{"formula": "C4NbTaW2", "sg": "Pmmm", "xc": "DFT (PBEsol)", "bulk modulus [GPa]": 360}
{"formula": "ZnAlAsSe", "sg": "R3m", "case": "-0.5% biaxial strain in the (0001) plane", "xc": "DFT (r2SCAN)", "lattice constant a [Å]": 3.989, "lattice constant c [Å]": 19.67, "density [g/cm³]": 4.525, "mean distance to the nearest neighbour [Å]": 2.428, "shortest distance from Zn to its first shell of neighbours [Å]": 2.421, "longest distance from Zn to its first shell of neighbours [Å]": 2.479}
{"formula": "BrClNa2", "sg": "P4/mmm", "xc": "DFT (PBEsol)", "static dielectric constant": 6.9}
{"formula": "B3Al4P3As4", "sg": "R3m", "xc": "PET-OMAD-S (machine-learned potential)", "bulk modulus [GPa]": 91}
{"formula": "MoSnPb", "sg": "Ima2", "xc": "PET-OMat-S (machine-learned potential)", "bulk modulus [GPa]": 99}
{"formula": "HfPtTe6Zr", "sg": "P3m1", "xc": "rVV10", "volume [Å³/atom]": 30.0}
{"formula": "HfZrPtSe6", "sg": "Cm", "xc": "DFT (LDA)", "computed band gap [eV]": 0.55}
{"formula": "B5N4P", "sg": "I-4", "xc": "DFT (PBEsol)", "transverse speed of sound in a polycrystal [km/s]": 9.313, "elastic Debye temperature [K]": 1596}
{"formula": "gallium niobate (GaNbO4)", "sg": "Cmcm", "xc": "DFT (PBEsol)", "remark": "doubtful", "electron effective mass [m_e]": 0.78}
{"formula": "Ti4S7Te", "sg": "R3m", "xc": "hybrid DFT (HSE06)", "bulk modulus [GPa]": 48}
{"formula": "MgZn3Sn4As8", "sg": "P1", "xc": "hybrid DFT (HSE06)", "computed smallest direct gap [eV]": 0.811}
{"formula": "potassium lanthanum fluoride (KLaF4)", "sg": "P4/mmm", "xc": "RS-DDH", "computed band gap [eV]": 11.42}
{"formula": "BaBrO", "sg": "C2/m", "xc": "r2SCAN+D3(BJ)", "lowest optical phonon at the zone centre (negative if imaginary) [cm⁻¹]": 57.58}
{"formula": "Y4PAsBiSb", "sg": "P2/m", "xc": "DFT (r2SCAN)", "mean distance from the Y site to its 6 nearest neighbours [Å]": 3.005}
{"formula": "Al3As3Bi2In2", "sg": "R3m", "xc": "DFT (r2SCAN)", "lowest optical phonon at the zone centre (negative if imaginary) [cm⁻¹]": 19.61}
{"formula": "Ge2STe", "sg": "Cm", "case": "-1% biaxial strain in the (001) plane", "xc": "DFT (LDA)", "volume [Å³/atom]": 22.2}
{"formula": "CuHfZr2", "sg": "P4/mmm", "xc": "r2SCAN+D3(BJ)", "volume [Å³/atom]": 19.6}
{"formula": "AuBaSn", "sg": "P63/mmc", "case": "+1.5% biaxial strain in the (11-20) plane, other dimensions held", "xc": "PET-MAD-S 1.6 (machine-learned potential)", "lowest optical phonon at the zone centre (negative if imaginary) [cm⁻¹]": 41.25}
{"formula": "HLa2LiO3", "sg": "Immm", "xc": "DFT (r2SCAN)", "volume [Å³/atom]": 12.4}
{"formula": "BRh2RuZr", "sg": "P4/mmm", "xc": "MACE-MPA-0 (machine-learned potential)", "bulk modulus [GPa]": 230}
{"formula": "NiPt", "sg": "R-3m", "xc": "DFT (LDA)", "density of states within about 0.2 eV of the Fermi level [states/eV per atom]": 1.653, "mean Fermi velocity [10⁵ m/s]": 3.109, "spin polarisation near the Fermi level [%]": -59.49, "largest spin moment on one atom [μB]": 0.734, "experiment": "Ni0.5Pt0.5 (alloy, Fm-3m): ordered moment 0.28 μB (for Ni, magnetic diffuse neutron scattering)"}
{"formula": "Nb3S8Ti", "sg": "R3m", "xc": "rVV10", "lowest optical phonon at the zone centre (negative if imaginary) [cm⁻¹]": 97.09}
{"formula": "AsAuBa2", "sg": "Fm-3m", "xc": "DFT (r2SCAN)", "remark": "without LO-TO splitting", "highest zone-center phonon [cm-1]": 103}
{"formula": "CuNb2OS5", "sg": "P1", "xc": "DFT (r2SCAN)", "volume [Å³/atom]": 21.3}